Computed values

According to r2SCAN, Zn$_4$MgO$_5$ (space group I4/mmm) has a formation energy of -1.82 eV/atom.
At the HSE06 level, Ge$_3$TiO$_8$ (space group Pmmm) (on the lattice of Ge3SiO8) shows a theoretical smallest direct gap of 3.332 eV.
According to PBEsol, Ni2CuAl (space group Pmmm) has a volume of 11.2 Å³/atom.
According to OFR2, InGa$_2$Sb$_2$ (space group P$\bar{3}$m1) has a density of states within about 0.2 eV of the Fermi level of 0.384 states/eV per atom.
At the HSE06 level, InLiCs$_2$F$_6$ (space group P$\bar{3}$m1) (+0.75% shear strain between [11-20] and [0001]) shows a theoretical band gap of 7.73 eV.
At the HSE06 level, CuNbTiHf (space group P4mm) shows a density of states within about 0.2 eV of the Fermi level of 0.859 states/eV per atom and a mean Fermi velocity of 4.137 10⁵ m/s.
Experimentally, InSb (F-43m) has a volume of 33.85 Å³/atom (diffraction). At the LDA level, zinc-blende InSb shows a volume of 33.7 Å³/atom.
According to BLYP, SnGeMo$_2$O$_8$ (space group Imm2) (remark: not the ground state; doubtful: it includes the strain energy of another functional's geometry) has a formation energy of -1.62 eV/atom.
At the r2SCAN level, W$_3$Mo (space group Immm) (+2% biaxial strain in the (010) plane, other dimensions held) shows a density of states within about 0.2 eV of the Fermi level of 0.444 states/eV per atom, a mean Fermi velocity of 7.330 10⁵ m/s, an energy relative to the unstrained cell of 26.78 meV/atom and a mean in-plane stress, positive in tension of 12.90 GPa.
At the SevenNet-l3i5 (machine-learned potential) level, AlCuIrZr (space group F$\bar{4}$3m) shows a formation energy of -0.63 eV/atom.
At the LDA level, Pt$_2$ZrS$_2$Te$_4$ (space group P3m1) (+2.25% biaxial strain in the (0001) plane) shows a volume of 22.9 Å³/atom.
At the PBEsol level, SnZn$_2$GeSb$_4$ (space group I$\bar{4}$) shows a lowest optical phonon at the zone centre (negative if imaginary) of 44.98 cm⁻¹.
According to r2SCAN, BaCu2HfS4 (space group I222) (+1.2% uniaxial strain along [100]) has a lattice constant a of 6.224 Å, a lattice constant b of 7.472 Å, a lattice constant c of 8.305 Å, a density of 4.910 g/cm³, a mean distance to the nearest neighbour of 2.351 Å and a shortest distance from Hf to its first shell of neighbours of 2.406 Å.
According to PBEsol, SnGeSTe (space group Pm) (-0.5% biaxial strain in the (100) plane) (remark: without LO-TO splitting) has a highest zone-center phonon of 220 cm-1.
According to r2SCAN, ZrHfCa$_2$As$_4$ (space group P2/m) (remark: without LO-TO splitting) has a highest zone-center phonon of 238 cm-1.
According to r2SCAN+D3(BJ), BaCaY4O8 (space group No. 216) has a hole mass (harmonic mean over directions) of 1.802 m_e, a highest zone-centre vibration of the computed cell of 586.2 cm⁻¹ and an energy of mixing from BaY2O4 and CaY2O4 in the Fd-3m structure of 11.14 meV/atom.